Simulation summary

Within PBE+D3, the (100) surface of SnMgO2 in P4/nmm (7.8 Å film) is found to have a work function of 4.46 eV.

Within DFT-LDA, the (10-10) facet of NiPd in R-3m (4.6 Å film) is found to have a work function of 5.34 eV.

Within DFT (PBE), a 2D slab of FePS3 in C2/m (1 layer) is found to have a work function of 5.18 eV. Measurements on FePS3 (layered van der Waals crystal, C2/m) find a work function of 4.9 eV ((001) face, UPS).

Within DFT (PBEsol), the (110) surface of Nb2Cr2CN in P4mm (4.3 Å film) (remark: doubtful) is found to have a work function of 4.05 eV.

The (001) facet of B20 GeRu (9.7 Å film) was studied in DFT (PBE), where its work function equals 4.67 eV.

Within optB88-vdW, the (001) surface of NbAl12 in Im-3 (3.8 Å film) is found to have a work function of 4.53 eV.

The (11-20) facet of CMoW in P3m1 (4.6 Å film) was studied in DFT (PBEsol), where its work function equals 4.17 eV.

Within DFT (PBE), the (010) facet of CoGeNiSi in Pmc2_1 (5.8 Å film) is found to have a work function of 4.30 eV.

Within DFT-LDA, the (11-20) facet of COV2 in R-3m (4.4 Å film) is found to have a work function of 4.31 eV.

Within r2SCAN+D3(BJ), the (110) surface of beta-LiAl in Fd-3m (11.2 Å film) is found to have a work function of 4.10 eV.

The (110) surface of DyNiSb in F-43m (4.4 Å film) was studied in DFT (PBEsol), where its work function equals 3.20 eV.

The (100) facet of NbSi4W in Cmmm (9.1 Å film) was studied in r2SCAN meta-GGA, where its work function equals 4.16 eV.

The (100) facet of FeB-type HfSi (13.6 Å film) was studied in DFT (PBEsol), where its work function equals 2.84 eV.

The (010) facet of TaZr in Cmmm (9.5 Å film) was studied in r2SCAN+D3(BJ)-ATM+SOC, where its work function equals 3.99 eV.

The (110) facet of CSi3 in Imm2 (12.9 Å film) was studied in DFT-LDA, where its work function equals 4.61 eV.

The (11-20) facet of CuMgO3Zn in P3m1 (9.6 Å film) was studied in DFT (PBEsol), where its work function equals 4.95 eV.